First-principles data

According to r2SCAN+rVV10, Rb2Lu2HfO6 in C2/m has a calculated VBM–CBM gap of 4.24 eV.
At the r2SCAN+U level, Li2MnFeO4 (lithium manganese iron oxide) in I-4m2 shows a calculated VBM–CBM gap of 1.06 eV.
According to DFT-HSE06, Ba4BiNTe in I4mm has a calculated VBM–CBM gap of 1.03 eV.
At the DFT-r2SCAN level, SrLa2Sc2O7 (strontium lanthanum scandium oxide) in I4/mmm shows a calculated VBM–CBM gap of 3.87 eV.
At the DFT-r2SCAN level, Ta6CuGe (tantalum copper germanide) in Pm-3 shows a calculated VBM–CBM gap of 0.00 eV.
At the DFT-HSE06 level, MnAlSi (manganese aluminum silicide) in Fdd2 shows a calculated VBM–CBM gap of 0.43 eV.
At the DFT-HSE06 level, Rb2HfI4Br2 in I4/mmm shows a calculated VBM–CBM gap of 3.14 eV.
At the DFT-HSE06 level, HgCrO4 (mercury chromium oxide) in Pmn2_1 shows a calculated VBM–CBM gap of 3.28 eV.
According to r2SCAN+rVV10, Ag2Te3 (silver telluride) in Fdd2 has a calculated VBM–CBM gap of 0.00 eV.
At the r2SCAN+rVV10 level, MgAlSbTe in Pmn2_1 shows a calculated VBM–CBM gap of 1.98 eV.
According to DFT-r2SCAN, CsLaW2O8 in P4/nnc has a calculated VBM–CBM gap of 5.00 eV.
Measurements on SrCd2P2 (P-3m1) find a band gap of 1.29 eV (a direct gap, at 298 K, by photoluminescence, on a powder). At the DD-r2SCANH with spin-orbit coupling level, SrCd2P2 (strontium cadmium phosphide) in P-3m1 shows a calculated VBM–CBM gap of 1.67 eV.
According to r2SCAN+rVV10, AsOBr in P21 has a calculated VBM–CBM gap of 2.07 eV.
According to GW (G0W0 from HSE06), Ba3SrTa2O9 (barium strontium tantalum oxide) in P6_3/m (start: HSE06) has a calculated VBM–CBM gap of 6.77 eV.
At the DFT-HSE06 level, Po2TeO6 in P-3m1 shows a calculated VBM–CBM gap of 2.16 eV.
At the r2SCAN+rVV10 level, IrTeI in C2/m shows a calculated VBM–CBM gap of 0.81 eV.